## Rb2W4O13 [P1]
DFT (r2SCAN) results
average volume per atom: 15 Å³/atom

## MgTi4C2S [P63/mmc]
DFT (r2SCAN) results
average volume per atom: 14 Å³/atom

## alpha″-Fe8N
DFT (r2SCAN) results
average volume per atom: 11 Å³/atom

## LiAsP2O7 [P21/c]
DFT (r2SCAN) results
average volume per atom: 15 Å³/atom

## Al2GeSe3Br2 [P-3m1]
r2SCAN+D4 results
average volume per atom: 27 Å³/atom

## AgTaS2 [P63/mmc]
r2SCAN+rVV10 results
average volume per atom: 19 Å³/atom

## Zr4MoSb [P-3m1]
DFT (r2SCAN) results
average volume per atom: 21 Å³/atom

## sulvanite Cu3NbS4 [P-43m]
DFT (r2SCAN) results
average volume per atom: 21 Å³/atom
expt.: volume 20.80 Å³/atom (294 K, diffraction)

## NaCaVO4 [Cmcm]
DFT (PBEsol) results
average volume per atom: 14 Å³/atom
expt.: volume 13.80 Å³/atom (diffraction)

## SO3 [P21/c]
r2SCAN+rVV10 results
average volume per atom: 13 Å³/atom
expt.: volume 13.78 Å³/atom (diffraction)

## Li2PdAu [Fm-3m]
DFT (r2SCAN) results
average volume per atom: 14 Å³/atom

## CaYAgS3 [R3m]
DFT (r2SCAN) results
average volume per atom: 23 Å³/atom

## Ni4Be3Ge [P4/mmm]
DFT (r2SCAN) results
average volume per atom: 10 Å³/atom

## LaMg2Al [F-43m]
DFT (r2SCAN) results
average volume per atom: 24 Å³/atom

## LuTe3 [P21/m]
r2SCAN+rVV10 results
average volume per atom: 32 Å³/atom

## CsSnH3 [Cm]
r2SCAN+rVV10 results
average volume per atom: 24 Å³/atom

## Sn(SCN)2 [P-1]
r2SCAN+rVV10 results
average volume per atom: 19 Å³/atom
expt.: volume 19.85 Å³/atom (diffraction)

## Li2Be2SbAs [P3m1]
DFT (r2SCAN) results
average volume per atom: 15 Å³/atom

## Ca2CoSi2O7 [P-421m]
DFT (r2SCAN) results
average volume per atom: 13 Å³/atom
expt.: volume 12.80 Å³/atom (diffraction)

## Mo2TeO8 [P-3m1]
r2SCAN+D4 results
average volume per atom: 16 Å³/atom

## Cd2ZrCl5 [I4/m]
r2SCAN+D4 results
average volume per atom: 30 Å³/atom

## RbTaF6 [R-3]
DFT (r2SCAN) results
average volume per atom: 16 Å³/atom

## MgTi2Ir2Sn2 [I-42d]
DFT (r2SCAN) results
average volume per atom: 18 Å³/atom

## Ba2TiSnO6 [Amm2]
DFT (r2SCAN) results
average volume per atom: 14 Å³/atom